Computed values

With r2SCAN meta-GGA, we obtain for F8K2Ru [C2/m] a calculated band-gap energy of 2.06 eV.
With r2SCAN meta-GGA, we obtain for AuGa4Ni [P4/mmm] an Au quadrupolar coupling magnitude of 178 MHz and a frequency of the uppermost Au NQR line of 88.9 MHz.
With r2SCAN+rVV10, we obtain for the ZrRu (100)/In2O3 (100) interface (remark: this method failed a lab check: work of separation) a work of separation W_sep of 3.70 J m-2.
Calculations on AgF6IrLi [C2/c] with r2SCAN meta-GGA yield an iridium electric field gradient (V_zz) of -39.8 ×10²¹ V/m², an electric field gradient asymmetry η at the iridium nucleus of 0.12, an Ir quadrupolar coupling magnitude of 784 MHz and a frequency of the uppermost Ir NQR line of 393 MHz.
With r2SCAN with HSE06 band edges, we obtain for Mg on Ga's site in Ba4Ga2O7 [P21/c] (site 4e at 0.07 0.07 0.2, in the growth that favours it most) a defect formation enthalpy with the Fermi energy at midgap of -0.11 eV.
With r2SCAN with HSE06 band edges, we obtain for a substitutional tantalum impurity at the tungsten site (Ta_W) in monoclinic tungstia [P2_1/c] (site 4e, (x, y, z) = (0.03, 0.03, 0.28), μ limit with the lowest defect E_form) an E_form at the VBM (q = +2) of -0.53 eV and an E_form at the VBM (q = -1) of 2.65 eV.
With r2SCAN with HSE06 band edges, we obtain for a substitutional titanium impurity at the tantalum site (Ti_Ta) in wolframite-type scandium orthotantalate (in the growth limit that most favours this defect) (remark: further charges may be stable) a defect formation enthalpy with the Fermi energy at midgap of -0.05 eV.
Calculations on Au-197 Mossbauer data on AuSn5 [Cmmm] with r2SCAN meta-GGA yield a QS(Au) of 0.50 mm/s, a gold electric field gradient (V_zz) of 4.67 ×10²¹ V/m² and an electric field gradient asymmetry η at the gold nucleus of 0.23.
Calculations on electron transport in BaF2O5TeW [P2_1/c] with r2SCAN + SOC (remark: The electrons are so heavy that they may hop rather than move in bands, which the calculation assumes) yield a peak relaxation-time-normalized power factor at 600 K of 6.1 ×10¹⁰ W/(m K² s) and a peak relaxation-time-normalized power factor at 900 K of 8.3 ×10¹⁰ W/(m K² s).
With r2SCAN meta-GGA, we obtain for La6N4Si [Cmcm] a ΔE_f of -1.27 eV per atom.
With r2SCAN meta-GGA, we obtain for Ir-193 Mossbauer data on IrLa4Ni3 [Pmm2] a QS(Ir) of 2.11 mm/s, an iridium electric field gradient (V_zz) of 13.7 ×10²¹ V/m² and an electric field gradient asymmetry η at the iridium nucleus of 0.16.
Calculations on La-326 (La3Ni2O6) [I4/mmm] with r2SCAN+U yield a volume per atom of 14.1 Å3/atom. Experimentally, it has a volume of 13.83 Å³/atom (298 K, diffraction).